Simulation summary

When SnCu2Ag (space group Pmmn) is calculated with PBEsol, the formation energy per atom is 0.01 eV/atom.
We ran PBEsol on VSn3O8 (space group Immm) and found that its formation energy per atom is -1.90 eV/atom.
We ran r²SCAN on Al8P3As2Sb3 (space group Pm) and found that its formation energy per atom is -0.47 eV/atom.
When CdPbTe2 (space group R-3m) is calculated with RPBE (remark: doubtful: it includes the strain energy of another functional's geometry), the formation energy per atom is -0.36 eV/atom.
When Zn2Cd2Mg2S5O (space group Cm) is calculated with SevenNet-l3i5 (machine-learned potential), the formation energy per atom is -1.03 eV/atom.
We ran BLYP on Mg4OF6 (space group P42/nmc) (remark: doubtful: it includes the strain energy of another functional's geometry) and found that its formation energy per atom is -3.44 eV/atom.
When NbFeSe4 (space group Cm) is calculated with LDA (remark: doubtful: it includes the strain energy of another functional's geometry), the formation energy per atom is -0.63 eV/atom.
We ran rev-vdW-DF2 on Bi2SeTe2 (space group R3m) and found that its formation energy per atom is -0.27 eV/atom. In experiments on Bi2SeTe2 (R-3m), the formation enthalpy is -0.232 eV/atom.
When TaNbTiVSe8 (space group P-1) is calculated with PBE (remark: doubtful: it includes the strain energy of another functional's geometry), the formation energy per atom is -0.71 eV/atom.
When WTaCN (space group Cm) is calculated with WC, the formation energy per atom is -0.83 eV/atom.
We ran revPBE on alpha-cesium tin iodide (space group Pm-3m) (remark: doubtful: it includes the strain energy of another functional's geometry) and found that its formation energy per atom is -0.99 eV/atom.
We ran optB86b-vdW on SnSi2Ge3 (space group I-4m2) (remark: doubtful: it includes the strain energy of another functional's geometry) and found that its formation energy per atom is 0.08 eV/atom.
When Ga3In3P2As4 (space group C222) is calculated with WC (remark: doubtful: it includes the strain energy of another functional's geometry), the formation energy per atom is -0.24 eV/atom.
When Si3C2Ge (space group I-4m2) is calculated with PBEsol, the formation energy per atom is 0.15 eV/atom.
We ran PBEsol on Ga2Al2As3P (space group Pm) and found that its formation energy per atom is -0.39 eV/atom.
We ran r²SCAN on zircon-type scandium arsenate (remark: doubtful: it includes the strain energy of another functional's geometry) and found that its formation energy per atom is -2.50 eV/atom.
We ran r²SCAN on Zr3C (space group P6322) and found that its formation energy per atom is -0.48 eV/atom.
When Sn3Si2Ge11 (space group Pm) is calculated with SevenNet-l3i5 (machine-learned potential), the formation energy per atom is 0.05 eV/atom.
We ran r²SCAN on TiZrFe2Bi2Pb2O12 (space group C2) (remark: not the ground state) and found that its formation energy per atom is -2.05 eV/atom.
We ran PBEsol on gold(I) chloride (space group I41/amd) and found that its formation energy per atom is -0.19 eV/atom. Measurements on it find a formation enthalpy of -35.2 kJ/mol (298 K).
We ran PBE+D3 on KCsH2F4 (space group I422) and found that its formation energy per atom is -2.48 eV/atom.
When SnPd2Ge (space group Pmn21) is calculated with SevenNet-0 (machine-learned potential), the formation energy per atom is -0.49 eV/atom.
When Ti3HfSi8 (space group C222) is calculated with PBE, the formation energy per atom is -0.53 eV/atom.
We ran PBE+D3 on Zn2CdMgO4 (space group P3m1) (remark: doubtful: it includes the strain energy of another functional's geometry) and found that its formation energy per atom is -1.68 eV/atom.
When LaRhGe3 (space group I4mm) is calculated with r²SCAN, the formation energy per atom is -0.81 eV/atom.
We ran r²SCAN on zinc-blende CdS (space group F-43m) (remark: doubtful: it includes the strain energy of another functional's geometry) and found that its formation energy per atom is -0.79 eV/atom. Experimentally, CdS (F-43m) has a formation enthalpy of -148 kJ/mol (give or take 0.022, at 298 K, by oxide melt solution calorimetry).
When TiIrSi2 (space group P21/m) is calculated with PET-OMat-S (machine-learned potential), the formation energy per atom is -0.61 eV/atom.
When Sn2CuAu (space group Imm2) is calculated with PET-OMat-S (machine-learned potential), the formation energy per atom is -0.12 eV/atom.
When Sc4InN5 (space group R-3m) is calculated with PBE, the formation energy per atom is -1.46 eV/atom.
When SnHfSe2Te2 (space group Pm) is calculated with r2SCAN+D3(BJ), the formation energy per atom is -0.74 eV/atom.
We ran r²SCAN on AuCoTh (space group P63/mmc) and found that its formation energy per atom is -0.29 eV/atom.
We ran PET-OMAD-S+D3(BJ) (machine-learned potential) on Sn3S4Se2 (space group Cm) and found that its formation energy per atom is -0.51 eV/atom.